DFT results

SrPd₃O₄ [#223] | r²SCAN+rVV10 | volume: 12.3 Å³ per atom; vs lab value: volume 12.36 Å³/atom (diffraction)
LiCd₇PdRh₁₅O₃₂ [#8], gap: HSE06, wavelength: 589, thickness: 500 | r²SCAN | calculated Kane energy of the transition across the least direct gap: 0.00 eV
Rb₄KF₅ [#87] | r²SCAN | density: 3.65 g/cm³ | energy above competing phases: 5 meV/atom | cohesive energy: 3.70 eV/atom
WOs3B4 [P-6m2] | r²SCAN | calculated band gap: 0.00 eV
La₃ThPO₅ [#156] | r²SCAN | density: 6.99 g/cm³ | cohesive energy: 6.93 eV/atom
LiYPtPb [#216] | r²SCAN | formation energy: -0.83 eV per atom
Pd₄Pb₄GeAs [#8] | r²SCAN+rVV10 | formation energy: -0.29 eV per atom
Sm₃Co₂Ge₄ [#12] | r²SCAN | volume: 19.7 Å³ per atom
Cu₂InNbSe₄ [#40] | r²SCAN | magnetic moment: 0.00 μB per atom
H2N–Si(O)–O–Si–OH dimers at +1% strain | PBE | ionisation energy: 4.40 eV
AlSb, doped with 10^18.7 cm⁻³ Zn, grown at 680 °C with anion share 0.5 | Our DFT code (r²SCAN) (remark: in holes, at the solubility limit) | log10 of the doping limit per cm³: 20.25
K₂Sn₂S₅ [#15] | r²SCAN+rVV10 | volume: 26.1 Å³ per atom
20 um 3C-GaN with 4E15/cm3 doping | VASP (PBE) | breakdown voltage: 1130 V | peak field at breakdown: 1.30 MV/cm | log10 of the tunnelling current at breakdown: -5.40 A/cm² | field at which electrons ionise 10⁴ times per cm: 1.81 MV/cm | electrons' drift velocity at breakdown: 1.26 10⁷ cm/s
MgHg₂CdS₄ [#115], start: r²SCAN | GW (G₀W₀@r²SCAN) | calculated band gap: 1.17 eV
ScCuSn [#62] | PBEsol | formation energy: -0.54 eV per atom
Ca2Pd2Ag [Immm], (001) surface | r²SCAN | work function: 2.24 eV
Cs₈S₁₁ [#6] | r²SCAN+rVV10 | density: 3.59 g/cm³ | energy above competing phases: 25 meV/atom | cohesive energy: 3.13 eV/atom
Ag₂Cr₂O₇ (silver bichromate) [#2] | r²SCAN+U | volume: 13.7 Å³ per atom; vs lab value: volume 13.74 Å³/atom (diffraction)
RaCaSbH [#129], (001)-oriented surface | r²SCAN+rVV10 | ionization energy: 2.38 eV
H|Ge1Si1|H at +0.3% strain with 6×10¹² holes per cm² | VASP (PBE, rigid bands) | Stark shift of the gap: 30 meV
HfO2: polar orthorhombic HfO2 with 1 C, 1 Ti and 1 H added, and 1 Hf removed, in charge state +1, structure 85abba | Our DFT code (PBEsol) | energy from the start: -0.07 eV
L12 TiNi3 [Pm-3m] | PBE | volume: 11.8 Å³ per atom; vs lab value: TiNi3 (P63/mmc): volume 11.67 Å³/atom (diffraction)
MgPt₂Au [#129], (001)-oriented surface | r²SCAN | work function: 5.32 eV
Y₂CF₂ [#164] | HSE06 | calculated band gap: 1.95 eV